Simulation summary

the gold copper antimonide AuCuSb [Pmm2] (-1.5% biaxial strain in the (001) plane) was studied in DFT-PBEsol, where its volume equals 18.2 Å³/atom. Within EAM (force field), AlCoPtNi intermetallic [Pmmm] is found to have a volume of 13.0 Å³/atom. ordered Ga0.5Al0.5N [R3m] was studied in PET-OMAD-S (machine-learned potential), where its volume equals 11.7 Å³/atom. the potassium gold oxide KAuO [P6_3/mmc] was studied in DFT-PBEsol, where its volume equals 19.3 Å³/atom. Within DFT-r2SCAN, the hafnium molybdenum nitride HfMo3N4 [P-3m1] (-3% biaxial strain in the (0001) plane) is found to have a volume of 10.0 Å³/atom. the cobalt palladium nickel germanide Co2PdNiGe4 [Pm] was studied in DFT-PBEsol, where its volume equals 13.6 Å³/atom. When unstrained PdLi (Pm-3m) is measured, the volume is 13.19 Å³/atom (diffraction). Within DFT-PBEsol, CsCl-type PdLi (-1% biaxial strain in the (001) plane) is found to have a volume of 12.8 Å³/atom. As2 Cr2 I2 V1 [C2/m] (-2% biaxial strain in the (001) plane) was studied in SevenNet-0 (machine-learned potential), where its volume equals 22.5 Å³/atom. ordered HgS0.5Te0.5 [P3m1] was studied in PET-MAD-S 1.6+D3(BJ) (machine-learned potential), where its volume equals 30.1 Å³/atom. Sc2NbVAl4Sb4 [C222] (+1.6% biaxial strain in the (010) plane) was studied in DFT-PBEsol, where its volume equals 19.5 Å³/atom. Within MACE-MPA-0 (machine-learned potential), the zirconium tantalum niobium nitride ZrTa3Nb4N8 [P3m1] (at 6 GPa) is found to have a volume of 10.8 Å³/atom. Experiment gives Ge1 Li8 O6 (P63cm) a volume of 9.37 Å³/atom (diffraction). Ge1 Li8 O6 [P6_3cm] was studied in DFT (LDA), where its volume equals 8.8 Å³/atom. Within DFT-PBEsol, Hg3Zn3SeTe5 [P3m1] is found to have a volume of 30.3 Å³/atom. Experimentally, MnSe (P63mc) has a volume of 24.70 Å³/atom (diffraction). Within DFT-PBEsol, the manganese selenide MnSe [P6_3/mmc] is found to have a volume of 17.7 Å³/atom. Within DFT-PBEsol, LiMg2Pt intermetallic [Fm-3m] (+1% biaxial strain in the (001) plane) is found to have a volume of 16.2 Å³/atom. As4 Ge1 Rb2 Zn3 [C222] was studied in PET-OMat-S (machine-learned potential), where its volume equals 25.9 Å³/atom.